First-principles data

When In3SbS6 (space group P21/m) is calculated with r²SCAN+rVV10, the average volume per atom is 23.0 Å^3/atom.
We ran PBE0 on CoGa<sub>15</sub>Si<sub>16</sub>O<sub>48</sub> (space group P31m) and found that its average volume per atom is 11.4 Å^3/atom.
When zinc(II) sulfide (space group P6<sub>2</sub>22) is calculated with r²SCAN+rVV10, the average volume per atom is 17.5 Å^3/atom. In experiments on ZnS (8-layer polytype, P63mc), the volume is 19.71 Å³/atom (diffraction).
We ran r2SCAN meta-GGA on Cs3Sr2F7 (space group I4/mmm) and found that its average volume per atom is 22.9 Å^3/atom.
We ran r2SCAN meta-GGA on BaPt<sub>4</sub>In<sub>4</sub> (space group P4<sub>2</sub>/nmc) and found that its average volume per atom is 22.8 Å^3/atom.
When titanium tritelluride (space group P2<sub>1</sub>/m) is calculated with vdW-DF3-opt2, the average volume per atom is 26.7 Å^3/atom.
When PdGeSb (space group P2<sub>1</sub>/c) is calculated with r2SCAN meta-GGA, the average volume per atom is 20.5 Å^3/atom.
We ran r2SCAN meta-GGA on Ca<sub>2</sub>Fe<sub>7</sub>O<sub>11</sub> (space group C2/m) and found that its average volume per atom is 10.5 Å^3/atom.
We ran r²SCAN+rVV10 on Fe7Co2 (space group P-3m1) and found that its average volume per atom is 11.3 Å^3/atom.
We ran r2SCAN meta-GGA on NdNiGa<sub>2</sub> (space group Cmmm) and found that its average volume per atom is 18.9 Å^3/atom. Experimentally, it has a volume of 19.02 Å³/atom (diffraction).
When Ga2O3 (space group Pbcn) is calculated with r2SCAN meta-GGA, the average volume per atom is 9.4 Å^3/atom. Measurements on Ga2O3 (C2/m) find a volume of 10.44 Å³/atom (273 K, diffraction).
When tetragonal lithium metaborate is calculated with r2SCAN meta-GGA, the average volume per atom is 7.1 Å^3/atom. In the lab, LiBO2 (P21/c) shows a volume of 9.26 Å³/atom (diffraction).